Computed values

TeSe5 (space group C2) (ordered C2 structure with 17% unlike-atom pairs) was studied in PBE+D3(BJ), where its calculated band gap Eg equals 0.28 eV.

Within r²SCAN+rVV10, B13C2 (space group R-3m) (+0.75% biaxial strain in the (10-10) plane) is found to have a density of states N(E) averaged over approximately EF ± 0.4 eV of 0.201 states/eV per atom.

CoCuAl2 intermetallic (space group P2/m) was studied in r2SCAN, where its density of states N(E) averaged over approximately EF ± 0.2 eV equals 0.516 states/eV per atom and its mean Fermi velocity ⟨vF⟩ equals 4.515 10⁵ m/s.

NiMo3 (space group P2/m) was studied in EAM (force field) (remark: without LO-TO splitting), where its maximum zone-center phonon frequency (no LO-TO splitting) equals 274 cm-1.

cubic CsPbF3 (space group Pm-3m) (+1.5% biaxial strain in (001), no Poisson relaxation) was studied in PBEsol, where its E_strain equals 2.637 meV/atom and its average in-plane normal stress (+ tensile, − compressive) equals 1.555 GPa.

Within vdW-DF-cx, monoclinic InSe (space group C2/m) (P = 1.5 GPa) is found to have an atomic volume of 25.0 Å^3/atom.

Within LDA, potassium scandium bromide (KScBr4) (space group Cmmm) (remark: doubtful) is found to have a CBM effective mass of 1.42 m_0.

magnesium cobalt nickel carbide (Mg2Co3Ni3C2) (space group P-4m2) was studied in LDA, where its atomic volume equals 10.2 Å^3/atom.

ordered Cd0.5Hg0.5S (space group R3m) was studied in PBE+D3+SOC, where its atomic volume equals 25.0 Å^3/atom.

NbCu intermetallic (space group R-3m) was studied in SevenNet-l3i5 (machine-learned potential), where its atomic volume equals 15.8 Å^3/atom.

PbSnSTe (space group R3m) (+2.4% biaxial strain in (11-20), no Poisson relaxation) was studied in PBE, where its average distance from each atom to its closest neighbor equals 2.988 Å, its distance from sulfur to the closest atom in its first coordination shell equals 2.907 Å and its longest S–neighbour distance in the first coordination sphere equals 3.266 Å.

When unstrained NaBr (Fm-3m) is measured, the optical gap is 6.7 eV (lowest absorption peak). rock-salt NaBr (space group Fm-3m) (under biaxial strain of -1.2% in the (001) plane) was studied in HSE06@PBE, where its calculated band gap Eg equals 5.36 eV.

When CdTe (zinc blende, F-43m) is measured, the Debye temperature is 163 K (from elastic constants). When CdTe (zincblende, F-43m) is measured, the Poisson's ratio is 0.41, the longitudinal speed of sound is 3.4 km/s (300 K) and the transverse speed of sound is 1.7 km/s (300 K). Within PW91, hexagonal CdTe is found to have an elastic constant C33 of 64.69 GPa, an elastic constant C44 of 11.33 GPa, a VRH Poisson's ratio of 0.334, a longitudinal wave speed cL in a polycrystal of 3.117 km s⁻¹, a polycrystalline transverse sound velocity of 1.556 km s⁻¹ and a ΘD (elastic) of 157.8 K.

Within PET-OMat-S (machine-learned potential), SnSi2 (space group Cm) (+1.2% uniaxial strain along [100]) is found to have an E_strain of 1.068 meV/atom and a uniaxial stress (tension positive) of 1.162 GPa.

Within PBEsol, lead hafnium titanium oxide (Pb2HfTiO6) (space group Pmm2) (+1% biaxial strain in (001), no Poisson relaxation) is found to have an average distance from each atom to its closest neighbor of 2.043 Å, a distance from oxygen to the closest atom in its first coordination shell of 1.757 Å and a longest O–neighbour distance in the first coordination sphere of 2.236 Å.

Within LDA, GeSi13 (space group R3) is found to have a formation energy of 0.00 eV per atom.